[PET-OMAD-S (machine-learned potential)] Ga5P4As in R3m: volume = 21 Å³ per atom
[r2SCAN meta-GGA] Ta2WMoC4 in Amm2, +3% biaxial strain in the (010) plane: volume = 11 Å³ per atom
[DFT-LDA] trigonal BiGaGe2S5 in P3m1: volume = 20 Å³ per atom
[DFT (PBEsol)] monoclinic C2Ge2Si3Ta in Pm, at 20 GPa: volume = 12 Å³ per atom
[MACE-MPA-0 (machine-learned potential)] tetragonal O12Pb4RuTa2Ti in I4/mmm: volume = 13 Å³ per atom
[DFT (PBE)] orthorhombic Lu2NiSi3 in Pnnm: volume = 17 Å³ per atom
[DFT-LDA] Sn4C3Ge in P3m1: volume = 18 Å³ per atom
[DFT (PBE)] hcp lithium metal in P63/mmc: volume = 20 Å³ per atom [experimental value: volume 21.34 Å³/atom (78 K, diffraction)]
[DFT (PBE)] monoclinic Au4F3N3 in C2: volume = 15 Å³ per atom
[RPBE] hexagonal As2Cd3InP in P-6m2: volume = 27 Å³ per atom
[r2SCAN meta-GGA] Hf3Zr5N8 in P-6m2, P-6m2 order with 12% unlike pairs: volume = 12 Å³ per atom
[DFT (PBEsol)] orthorhombic CdO7Sb2Zn in Imma: volume = 12 Å³ per atom
[MACE-MPA-0 (machine-learned potential)] rhombohedral ordered SnSe0.2Te0.8 in R-3m, under biaxial strain of +1% in the (0001) plane: volume = 32 Å³ per atom
[DFT (PBEsol)] trigonal ordered ZnS0.75Se0.25 in P3m1, under biaxial strain of +1.5% in the (11-20) plane: volume = 20 Å³ per atom
[SevenNet-l3i5 (machine-learned potential)] LaYO3 in P3m1: volume = 15 Å³ per atom
[PET-OMat-S (machine-learned potential)] cubic perovskite rubidium calcium fluoride: volume = 18 Å³ per atom [experimental value: volume 17.56 Å³/atom (diffraction)]
[DFT-LDA] trigonal CrGeNb in P3m1: volume = 15 Å³ per atom
[MACE-MPA-0 (machine-learned potential)] fluorite-type purple gold: volume = 19 Å³ per atom [experimental value: volume 18.00 Å³/atom (diffraction)]
[rigid-ion Morse (force field)] tetragonal Ba2O6SnTi in P4/mmm, under biaxial strain of +1% in the (100) plane: volume = 14 Å³ per atom
[MACE-MPA-0 (machine-learned potential)] tetragonal B2FeNi in I41md: volume = 8 Å³ per atom
[CHGNet 0.3.0+D3(BJ) (machine-learned potential)] GeSiN2O in Cm, -3% uniaxial strain along [010]: volume = 12 Å³ per atom
[DFT (PBEsol)] orthorhombic Hg7Pd in Pmm2: volume = 23 Å³ per atom
[DFT (PBE)] orthorhombic CSiSnZr in Pmm2: volume = 19 Å³ per atom
[DFT-LDA] 2H-gallium(III) arsenide, under biaxial strain of +1.2% in the (0001) plane: volume = 23 Å³ per atom [experimental value: unstrained GaAs (F-43m): volume 22.59 Å³/atom (diffraction)]
[MACE-MPA-0 (machine-learned potential)] rhombohedral AlIn2O6Sc in R3: volume = 12 Å³ per atom
[DFT (PBEsol)] orthorhombic molybdenum phosphide in Pnma: volume = 14 Å³ per atom [experimental value: MoP (P-6m2): volume 14.35 Å³/atom (diffraction)]
[DFT (PBE)] monoclinic Al3NiRu3 in Cm: volume = 13 Å³ per atom
[optB88-vdW] orthorhombic B2CTa3 in Amm2: volume = 12 Å³ per atom
[TPSS] L12 AgCu3 in Pm-3m, under biaxial strain of -1% in the (001) plane: volume = 13 Å³ per atom
[PET-MAD-S 1.6 (machine-learned potential)] tetragonal ordered Sn0.5Ge1.5Pb in I-4m2, uniaxial strain ∥ [100]: +4.5%: volume = 32 Å³ per atom
[r2SCAN meta-GGA] rhombohedral Hf4N7Ti3 in R-3m, uniaxial strain ∥ [0001]: +3%: volume = 11 Å³ per atom
[GFN1-xTB (tight binding)] cubic boron nitride in F-43m, uniaxial strain ∥ [111]: +3%: volume = 6 Å³ per atom [experimental value: unstrained BN (F-43m): volume 5.91 Å³/atom (diffraction)]